First-principles data

Within BLYP, AlB2-type ZrB$_{2}$ is found to have an elastic constant C33 of 391 GPa, an elastic constant C44 of 218 GPa and an elastic constant C66 of 226 GPa. As measured, ZrB2 (P6/mmm) has a C33 of 436 GPa (single crystal, 300 K, rectangular parallelepiped resonance), a C44 of 247.5 GPa (single crystal, 300 K) and a C66 of 255.4 GPa (single crystal, 300 K, rectangular parallelepiped resonance).

Within PBE0, SiP2O7 (space group Pa-3) (remark: without LO-TO splitting) is found to have a top optical phonon of 1378 cm⁻¹. In the lab, SiP2O7 (Pa-3) shows a highest zone-centre phonon of 1234 cm⁻¹ (cubic, polycrystal, Ag mode, Raman spectroscopy).

hexagonal PrNi$_{5}$ (space group P6/mmm) was studied in revPBE+D3 (remark: 4f moments left out), where its net moment equals 0.24 μB per atom.

Within r2SCAN+rVV10, monoclinic B$_{2}$S$_{3}$ is found to have a cohesive energy of 4.85 eV per atom. In experiments on B2S3 (phase not stated), the cohesive energy is 4.4 eV per atom (heats of formation).

gadolinium orthoferrite (GdFeO3) (space group Pnma) was studied in rev-vdW-DF2, where its bulk modulus equals 174 GPa. In the lab, it shows a bulk modulus of 182 GPa (GdFeO3-type perovskite, isothermal, from high-pressure compression).

rhombohedral TlBiS$_{2}$ (space group R$\bar{3}$m) was studied in HSE06 hybrid DFT, where its calculated least direct gap equals 0.98 eV. In experiments on TlBiS2 (R-3m), the band gap is 0.4 eV.

Within optB88-vdW, ZrS3 (space group P21/m) is found to have a lattice constant a of 5.168 Å, a lattice constant b of 3.646 Å, a lattice constant c of 9.055 Å and a cell angle β of 97.05 degrees. Experiment gives it a = 5.111, b = 3.618, c = 8.973 Å (powder XRD at room temperature, on the paper's own axes).

Within MS2, cristobalite-type BPO$_{4}$ is found to have an energy of formation of -2.36 eV per atom.